Simulation summary

GGA-PBEsol predicts that VGaO<sub>3</sub> (R-3) has a heat of formation of -2.09 eV per atom.
PET-OMAD-S (machine-learned potential) predicts that a sheet of In5GaSe6 has a heat of formation of -0.46 eV per atom.
GGA-PBE gives rock-salt ZrN (remark: doubtful: it includes the strain energy of another functional's geometry) a heat of formation of -1.76 eV per atom. Experiment gives it a formation enthalpy of -365.3 kJ/mol (298 K, NIST-JANAF thermochemical tables).
GGA-PBEsol gives Zn<sub>2</sub>CdS<sub>3</sub> (Cmc2<sub>1</sub>) (remark: doubtful: it includes the strain energy of another functional's geometry) a heat of formation of -0.75 eV per atom.
BLYP predicts that Hf<sub>3</sub>SiO<sub>8</sub> (Cmmm) has a heat of formation of -3.30 eV per atom.
PET-OMat-S (machine-learned potential) predicts that Al2AsP (Cm) has a heat of formation of -0.55 eV per atom.
GGA-PBE predicts that ordered Sc<sub>0.6</sub>Al<sub>0.4</sub>N (C2/m) has a heat of formation of -1.55 eV per atom.
GGA-PBEsol gives CoNi<sub>2</sub>Al<sub>3</sub> (P-3m1) a heat of formation of -0.63 eV per atom.
GGA-PBEsol gives In2GaSb2As (Imm2) a heat of formation of -0.11 eV per atom.
PW91 predicts that LaVN2F2 (Imma) has a heat of formation of -2.31 eV per atom.
PET-OMat-S (machine-learned potential) predicts that W3Ge2Si4 (I4/mmm) has a heat of formation of -0.17 eV per atom.
GGA-PBEsol predicts that SnWO<sub>5</sub> (Cm) has a heat of formation of -1.85 eV per atom.
MACE-MPA-0 (machine-learned potential) predicts that PdNi<sub>2</sub> (P-3m1) has a heat of formation of 0.08 eV per atom.
GGA-PBE gives L12 FeNi<sub>3</sub> (Pm-3m) a heat of formation of -0.09 eV per atom.
PBE+D3(BJ) gives BiSb<sub>3</sub>Se<sub>6</sub> (R3m) a heat of formation of -0.30 eV per atom.
r²SCAN+rVV10 gives ordered Ge<sub>0.7</sub>Sn<sub>0.1</sub>Si<sub>0.2</sub> (Imm2) (remark: doubtful: it includes the strain energy of another functional's geometry) a heat of formation of 0.04 eV per atom.
PET-OMat-S+D3(BJ) (machine-learned potential) gives Sn<sub>2</sub>GeSi<sub>3</sub>N<sub>8</sub> (Pm) a heat of formation of -0.53 eV per atom.
GGA-PBE predicts that Hf<sub>2</sub>Zr<sub>2</sub>Ni<sub>7</sub>Ge<sub>6</sub> (Fmmm) has a heat of formation of -0.60 eV per atom.
GGA-PBE predicts that Ag<sub>5</sub>CuSn<sub>2</sub> (Pmm2) has a heat of formation of 0.02 eV per atom.
SevenNet-l3i5 (machine-learned potential) predicts that Co6Fe4NiPt (Fmm2) has a heat of formation of -0.09 eV per atom.
GGA-PBE predicts that corundum-type In2O3 (R-3c) has a heat of formation of -1.55 eV per atom. When it is measured, the formation enthalpy is -925.92 kJ/mol (α, 298 K).
GGA-PBEsol gives MgCd3ZnTe5 (R3m) a heat of formation of -0.46 eV per atom.
GGA-PBEsol predicts that ordered Cd<sub>0.4</sub>Zn<sub>0.6</sub>O (Imm2) has a heat of formation of -1.28 eV per atom.
GGA-PBEsol gives LuAgSe<sub>2</sub> (P2<sub>1</sub>2<sub>1</sub>2<sub>1</sub>) a heat of formation of -1.14 eV per atom.
GGA-PBE gives ordered Si<sub>0.5</sub>Sn<sub>0.375</sub>Ge<sub>0.125</sub> (Pm) a heat of formation of 0.15 eV per atom.
PBE+D3(BJ) predicts that HgMgSeTe (R3m) (remark: doubtful: it includes the strain energy of another functional's geometry) has a heat of formation of -0.60 eV per atom.
GGA-PBE gives Hg8Se3STe4 (P3m1) (remark: doubtful: it includes the strain energy of another functional's geometry) a heat of formation of -0.17 eV per atom.
PET-OMat-S (machine-learned potential) gives Ti<sub>3</sub>NbCN<sub>3</sub> (R3m) a heat of formation of -1.42 eV per atom.
r²SCAN+rVV10 predicts that MgY<sub>2</sub>Ge<sub>2</sub> (P4/mbm) (remark: doubtful: it includes the strain energy of another functional's geometry) has a heat of formation of -0.91 eV per atom.
GGA-PBEsol predicts that TiTa7Al2C6 (P3m1) has a heat of formation of -0.70 eV per atom.
GGA-PBEsol gives SrAgNiAs<sub>2</sub> (I-4m2) a heat of formation of -0.49 eV per atom.
SCAN predicts that LiGaGe (P6<sub>3</sub>mc) (remark: doubtful: it includes the strain energy of another functional's geometry) has a heat of formation of -0.29 eV per atom.